Simulation summary

Formula; Space group; Case; Theory; Remark; Result; lab value
PtTaS4; #10; -; LDA (VWN); -; total DOS at the Fermi energy 0.628 states/eV per atom; -
ZnO; #129; -; DFT-LDA; without LO-TO splitting; ω_max(Γ) 599 cm-1; ZnO (P63mc): highest zone-centre phonon 552 cm⁻¹ (the silent B1 mode, at 10 K, by inelastic neutron scattering, on a single crystal)
MgSiN2; #156; under biaxial strain of +1% in the (0001) plane; RPBE; doubtful; static dielectric constant κ 10.2; unstrained MgSiN2 (Pna21): static permittivity 9.5 (powder)
YH2F; #123; 6 GPa; GGA-PBEsol; -; calculated band gap Eg 1.97 eV; -
AlRuAuRh; #47; 9 GPa; GGA-PBEsol; -; "a 3.180 Å; cell length b 4.143 Å; lattice parameter c 4.192 Å; mass density 12.86 g/cm^3; nearest-neighbor distance averaged over all atoms 2.612 Å; Rh-site bond length averaged over the 12 nearest neighbours 2.730 Å"; -
In2MnPbTe4; I-42m; -; revPBE; -; "electronic DOS in a window of about ±0.4 eV centered on the Fermi energy 0.435 states/eV per atom; maximum atom-resolved spin moment 4.032 μ_B"; -
NiPtTe2; #160; under biaxial strain of +0.8% in the (0001) plane; PET-OMAD-S (machine-learned potential); -; volume 21.0 A^3/atom; -
GaAl4P7N12; #156; -; vdW-DF-cx; -; electronic DOS in a window of about ±0.4 eV centered on the Fermi energy 0.169 states/eV per atom; -
GaScO3; #194; +2% axial strain in the [0001] direction; GGA-PBEsol; -; "E(ε) − E(0) 2.440 meV per atom; longitudinal stress in uniaxial tension (+) or compression (−) 3.812 GPa"; -
TaOTe; #31; -; GGA-PBEsol; -; heat of formation -1.25 eV atom⁻¹; -
Al2YLaO6; #123; -; MACE-MPA-0+D3(BJ) (machine-learned potential); -; lowest Γ-point phonon frequency excluding acoustic modes (imaginary reported as negative) -36.49 cm-1; -
RhCo; R-3m; at 12 GPa; PBE+rVV10L; -; magnetization M 0.93 Bohr magnetons per atom; -